NiSbS in P213, +1.6% biaxial strain in the (001) plane by DFT (PBEsol) → mean atomic volume 17.1 A^3/atom; vs experiment: unstrained NiSbS (P213): volume = 16.95 Å³/atom (diffraction)